Simulation summary

Q: What does MACE-MPA-0+D3(BJ) (machine-learned potential) give for PbH3Cl in Cmc21 (at 1 gigapascals) (remark: doubtful: it relaxed to a cell whose proportions differ from the given one's by over 8%)?
A: The volume is 17.9 Å³ per atom.

Q: What does vdW-DF3-opt1 give for scandium titanium nitride (Sc2Ti3N4) in P-3m1?
A: The volume is 11.1 Å³ per atom.

Task: estimate the MACE-MPA-0 (machine-learned potential) result for intermetallic V2Os in P-3m1.
Answer: volume 13.7 Å³ per atom

Task: estimate the PBEsol result for Cs2Cu2Cd2Se3S in Cm (under uniaxial strain of +1.5% in the [100] direction).
Answer: volume 28.0 Å³ per atom

Q: What does PBEsol give for intermetallic Ta4NbW5 in P4/mmm?
A: The volume is 16.5 Å³ per atom.

Task: estimate the rigid-ion Morse (force field) result for ilmenite-type ZnSiO3 (+1% (10-10) biaxial strain).
Answer: volume 9.2 Å³ per atom
Experimentally, unstrained ZnSiO3 (C2/c) has a volume of 11.05 Å³/atom (diffraction).

Task: estimate the MEAM (force field) result for hcp Li in P63/mmc.
Answer: volume 21.3 Å³ per atom
Experiment gives it a volume of 21.34 Å³/atom (78 K, diffraction).

Task: estimate the LDA result for VW2 in I4/mmm.
Answer: volume 14.5 Å³ per atom

Task: estimate the LDA result for Au7Cu in Fmmm.
Answer: volume 16.2 Å³ per atom

Task: estimate the PBEsol result for orthorhombic Ni4B3 (at 6 gigapascals).
Answer: volume 8.0 Å³ per atom
Experimentally, Ni4B3 (Pnma) at ambient pressure has a volume of 8.36 Å³/atom (diffraction).

Q: What does LDA give for SnTiSe4 in P-42c?
A: The volume is 26.6 Å³ per atom.

Task: estimate the r²SCAN result for intermetallic Mo4Rh8Co3Ni in Cm (remark: doubtful).
Answer: volume 13.4 Å³ per atom

Q: What does PET-OMat-S (machine-learned potential) give for intermetallic U2CoPtGa in Pmc21?
A: The volume is 18.2 Å³ per atom.

Task: estimate the rVV10 result for C3H7NO2Se in P212121.
Answer: volume 9.7 Å³ per atom

Task: estimate the MS1 result for MoN in Pnma.
Answer: volume 10.1 Å³ per atom
In experiments on MoN (P63mc), the volume is 10.01 Å³/atom (diffraction).

Task: estimate the HSE06 result for yttrium lutetium tantalum oxide (YLu2TaO7) in Cmcm (+1.5% (001) biaxial strain).
Answer: volume 13.1 Å³ per atom

Task: estimate the PBEsol result for TiMoN in I41md (+1% uniaxial strain along [110]).
Answer: volume 11.8 Å³ per atom

Q: What does r2SCAN+D3(BJ) give for CSe2 in Pnma?
A: The volume is 29.2 Å³ per atom.

Q: What does r2SCAN+D3(BJ) give for ZrS2I2 in P-1 (+1% biaxial strain in the (001) plane)?
A: The volume is 31.4 Å³ per atom.

Task: estimate the MACE-MPA-0 (machine-learned potential) result for Ta3WB3 in R3m (+1.5% uniaxial strain along [0001]).
Answer: volume 12.9 Å³ per atom

Task: estimate the MACE-MPA-0 (machine-learned potential) result for scandium silver copper fluoride (ScAgCu2F8) in I-4 (+1.2% (001) biaxial strain).
Answer: volume 13.0 Å³ per atom

Task: estimate the WC result for MgPb2ZnTe4 in Pmm2.
Answer: volume 37.6 Å³ per atom

Q: What does SevenNet-0 (machine-learned potential) give for intermetallic CuPb5 in P4/mmm?
A: The volume is 28.4 Å³ per atom.

Q: What does HSE06 give for rubidium nickel hydride (Rb3NiH6) in Fm-3m?
A: The volume is 16.6 Å³ per atom.